Simulation summary

Task: estimate the PET-OMAD-S (machine-learned potential) result for WTiSi2 (P4mm).
Answer: volume 14.2 Å³ per atom

Q: What does DFT-LDA give for Cs2VI3F (Immm) (+3% uniaxial strain along [010])?
A: The magnetic moment is 0.43 μB per atom.

Q: What does GGA-PBEsol give for Nb2In (I4/mmm)?
A: The phonon-limited resistivity at 300 K is 33.4 μΩ cm.

Task: estimate the GGA-PBEsol result for Al3PAs2 (P3m1) (at 6 GPa).
Answer: calculated smallest direct gap 2.376 eV

Task: estimate the r²SCAN result for Cu5Si (Cmmm).
Answer: formation energy -0.04 eV per atom

Task: estimate the r²SCAN result for damiaoite (PtIn2) (+2.25% uniaxial strain along [110], other dimensions held) (remark: without LO-TO splitting).
Answer: highest zone-center phonon 134 cm⁻¹

Task: estimate the r²SCAN result for HfZr3CN3 (Pmm2).
Answer: electron-phonon coupling constant λ 0.635 and electrons' mean free path at 300 K 6.185 nm

Task: estimate the HSE result for LaZr3 (P-6m2).
Answer: calculated band gap 0.00 eV

Task: estimate the DFT-LDA result for BiInSb2S6 (R3m) (remark: doubtful: the gap is so narrow that the bands may be inverted).
Answer: electron effective mass 0.22 electron masses

Task: estimate the HSE result for D022 TaNi3 (I4/mmm) (-2.4% biaxial strain in the (001) plane).
Answer: lowest optical phonon at the zone centre (negative if imaginary) 155.9 cm⁻¹

Task: estimate the PBEsol+DMFT result for Mo2AuC (P6_3/mmc) (on the lattice of Nb2AuC).
Answer: largest lasting moment of a d shell in the paramagnet 0.119 μB, largest instantaneous moment of a d shell 1.772 μB and mass enhancement of the quasiparticles 1.111

Q: What does DD-r2SCANH give for double perovskite Ba2ScTaO6 (Fm-3m)?
A: The calculated band gap is 5.54 eV.
When Ba2ScTaO6 (Fm-3m) is measured, the band gap is 4.66 eV (powder, diffuse reflectance).